DFT results

In experiments on B (R-3m), the volume is 7.32 Å³/atom (diffraction). Calculations on α-rhombohedral boron with MACE-MPA-0 (machine-learned potential) yield a volume per atom of 7 A^3/atom.

Calculations on HfNbSTe3 in P3m1, no. 156 with rVV10 yield a volume per atom of 27 A^3/atom.

In the lab, Se (P21/c) at ambient pressure shows a volume of 30.28 Å³/atom (diffraction). Calculations on Se (selenium) in R-3m, no. 166 (at 4 GPa) with LDA yield a volume per atom of 21 A^3/atom.

With PBEsol, we obtain for B2Al2NP3 in P3m1, no. 156 (uniaxially strained by -0.5% along [11-20]) a volume per atom of 13 A^3/atom.

With N12, we obtain for tantalum zirconium carbide (Ta4ZrC4) in I4/m, no. 87 a volume per atom of 12 A^3/atom.

Calculations on sodium titanium tungsten nitride (Na2TiWN4) in I-4, no. 82 with MS-PBEl yield a volume per atom of 15 A^3/atom.

With PBEsol, we obtain for Ir2ZnAl in P4/mmm a volume per atom of 13 A^3/atom.

Calculations on Au3Cu2 in P-3m1 (+3.6% uniaxial strain along [11-20]) with EAM (force field) yield a volume per atom of 16 A^3/atom.

With r²SCAN+rVV10, we obtain for PoSe2 in R-3m, no. 166 (uniaxially strained by +2% along [1-100]) a volume per atom of 30 A^3/atom.

With PBEsol, we obtain for Sn5C4O in R-3m, no. 166 a volume per atom of 14 A^3/atom.

Calculations on Li3TaNb2Co3Al3 in Cc with PBEsol yield a volume per atom of 13 A^3/atom.

Calculations on B2Al2P3Sb in Cm with HSE06 yield a volume per atom of 17 A^3/atom.

Calculations on yttrium indium gallium antimonide (YIn2Ga2Sb5) in Immm, no. 71 with r2SCAN yield a volume per atom of 27 A^3/atom.

With PBEsol, we obtain for calcium rhodium iron phosphide (CaRhFeP2) in I-4m2, no. 119 a volume per atom of 15 A^3/atom.

Calculations on CuCAsS in R3m, no. 160 with PBEsol yield a volume per atom of 20 A^3/atom.

Calculations on manganese tin tantalum oxide (MnSn2TaO8) in Cmm2, no. 35 with r2SCAN yield a volume per atom of 12 A^3/atom.

With PBEsol, we obtain for YCoSi2 in Cmcm a volume per atom of 16 A^3/atom.

Calculations on Co3Al4 intermetallic in I4/mmm, no. 139 (+1.5% biaxial strain parallel to (001)) with PBEsol yield a volume per atom of 12 A^3/atom.

Calculations on Mg3ZnHf4Co6 intermetallic in Pm, no. 6 with PBEsol yield a volume per atom of 15 A^3/atom.

Calculations on Sn2ZrS3Se3 in Cm, no. 8 with r²SCAN+D3(BJ) yield a volume per atom of 25 A^3/atom.

Experimentally, unstrained Na2CrO4 (Cmcm) has a volume of 13.84 Å³/atom (diffraction). With PET-OMat-S (machine-learned potential), we obtain for Na2CrO4 in R-3 (-0.5% biaxial strain in the (0001) plane) a volume per atom of 16 A^3/atom.

Calculations on SnHfS3Se in Cm, no. 8 (uniaxially strained by -0.8% along [010]) with r²SCAN+D3(BJ) yield a volume per atom of 24 A^3/atom.

Calculations on lutetium scandium niobium silicide (LuScNb2Si2) in P2_1/m, no. 11 with PET-OMAD-S (machine-learned potential) yield a volume per atom of 19 A^3/atom.

With TM, we obtain for Al4Ru6SiGe in C2/m, no. 12 (uniaxially strained by +1% along [100]) a volume per atom of 13 A^3/atom.

With SevenNet-l3i5 (machine-learned potential), we obtain for Ga3In3N3PAs2 in P1, no. 1 (at 1.5 GPa) a volume per atom of 19 A^3/atom.

As measured, C10H8N2S2 (P21/c) at ambient pressure has a volume of 10.94 Å³/atom (153 K, diffraction). Calculations on C10H8N2S2 in P2_1/c, no. 14 (at 3 GPa) with HSE06+D3 yield a volume per atom of 9 A^3/atom.

With PBEsol, we obtain for K2ZrTaN6 in Fm-3m a volume per atom of 15 A^3/atom.

With r2SCAN, we obtain for hafnium palladium nickel silicide (Hf2PdNiSi4) in Pm, no. 6 a volume per atom of 16 A^3/atom.

With HSE06, we obtain for sodium erbium telluride (NaErTe2) in R-3m, no. 166 a volume per atom of 32 A^3/atom.

Calculations on MgFeRh4Al2 intermetallic in P4/mmm, no. 123 with r²SCAN+rVV10 yield a volume per atom of 13 A^3/atom.

With HSE06, we obtain for ZrSc2Pt3Hg3 intermetallic in Amm2, no. 38 a volume per atom of 19 A^3/atom.

Calculations on barium strontium zirconium oxide (BaSr5ZrO8) in Immm, no. 71 with r2SCAN yield a volume per atom of 18 A^3/atom.